revPBE gives Zr3Cu intermetallic (space group Pm-3m) a V/N of 20 A^3/atom.
vdW-DF2 predicts that BaAu5 intermetallic (space group P6/mmm) has a V/N of 26 A^3/atom. Measurements on it find a volume of 21.23 Å³/atom (diffraction).
GFN1-xTB (tight binding) gives zinc blende GaAs a V/N of 24 A^3/atom. In experiments on GaAs (F-43m), the volume is 22.59 Å³/atom (diffraction).
PBE gives Sc2CoHfGe3 (scandium cobalt hafnium germanide) (space group Pnma) a V/N of 17 A^3/atom.
PW91 predicts that InGaN2 (indium gallium nitride) (space group P3m1) has a V/N of 14 A^3/atom.
PBE gives AlNb4C3 MAX phase (biaxial ε_∥ = -0.75%, (11-20) plane) a V/N of 13 A^3/atom.
SevenNet-l3i5 (machine-learned potential) predicts that CaLa2TiO6 (calcium lanthanum titanium oxide) (space group R-3) has a V/N of 14 A^3/atom.
PET-OMAD-S (machine-learned potential) predicts that Al6P5As (space group Pm) has a V/N of 21 A^3/atom.
PBEsol gives RhCu2Al6 intermetallic (space group P2/m) a V/N of 16 A^3/atom.
optB88-vdW predicts that Ta2TiMoS8 (tantalum titanium molybdenum sulfide) (space group Pmm2) has a V/N of 19 A^3/atom.
LDA predicts that Sc6GaN7 (scandium gallium nitride) (space group R-3m) has a V/N of 11 A^3/atom.
PET-MAD-S 1.6 (machine-learned potential) predicts that Li6SnWS8 (lithium tin tungsten sulfide) (space group P-42m) has a V/N of 27 A^3/atom.
PBEsol predicts that Sn3Si3N8 (space group P-6) has a V/N of 13 A^3/atom.
MS2 predicts that SnWO5 (tin tungsten oxide) (space group Cc) (under an applied pressure of 2 GPa) has a V/N of 12 A^3/atom.
SevenNet-l3i5 (machine-learned potential) predicts that Ti3Al5 intermetallic (space group Pmmm) (uniaxial [100] strain of +2%) has a V/N of 16 A^3/atom.
vdW-DF-cx predicts that 1T-PtSe2 (space group P-3m1) has a V/N of 21 A^3/atom. In the lab, it shows a volume of 20.18 Å³/atom (diffraction).
PBEsol gives MgTiO3 (magnesium titanium oxide) (space group P4mm) (under an applied pressure of 5 GPa) a V/N of 11 A^3/atom. Experimentally, MgTiO3 (R-3) at ambient pressure has a volume of 10.26 Å³/atom (diffraction).
PBE+U gives Mn2Pb3Si4O14 (space group P321) a V/N of 13 A^3/atom.
MS2 predicts that B2 AlRh (space group Pm-3m) has a V/N of 13 A^3/atom.
MEAM (force field) predicts that CaMg (space group Imma) has a V/N of 31 A^3/atom.
r2SCAN predicts that Lu4Se3S (space group Pm-3m) has a V/N of 21 A^3/atom.
PBE predicts that BPO4 (space group P21) (under an applied pressure of 15 GPa) has a V/N of 9 A^3/atom. Measurements on BPO4 (P3121) at ambient pressure find a volume of 9.48 Å³/atom (diffraction).
PBEsol gives PtAg (space group Pm-3m) a V/N of 16 A^3/atom.
PET-OMat-S (machine-learned potential) gives Y3TaO7 (space group Cmcm) (+2% biaxial strain in the (001) plane) a V/N of 14 A^3/atom. In experiments on unstrained Y3TaO7 (C2221), the volume is 13.17 Å³/atom (diffraction).
PET-OMat-S (machine-learned potential) predicts that Tl3SbCl6 (space group Fm-3m) (under an applied pressure of 6 GPa) has a V/N of 30 A^3/atom.
PBEsol predicts that AlHf6SiC4 (space group P-6m2) has a V/N of 15 A^3/atom.
PET-OMAD-S (machine-learned potential) predicts that Ga7BP8 (space group Pm) has a V/N of 19 A^3/atom.
PBE predicts that La2Ag3Cu3Al4 intermetallic (space group Amm2) (uniaxial [010] strain of +1.6%) has a V/N of 19 A^3/atom.
PBE gives HfSiC2 (space group P3m1) a V/N of 13 A^3/atom.
SevenNet-l3i5 (machine-learned potential) predicts that Nb4Hf3C3N4 (space group Cm) (uniaxial [010] strain of +0.5%) has a V/N of 12 A^3/atom.
PBEsol predicts that SnSi4C5 (space group P3m1) (biaxial ε_∥ = -3.6%, (0001) plane) has a V/N of 11 A^3/atom.
MACE-MPA-0 (machine-learned potential) gives GeZnO2 (space group R-3m) a V/N of 12 A^3/atom.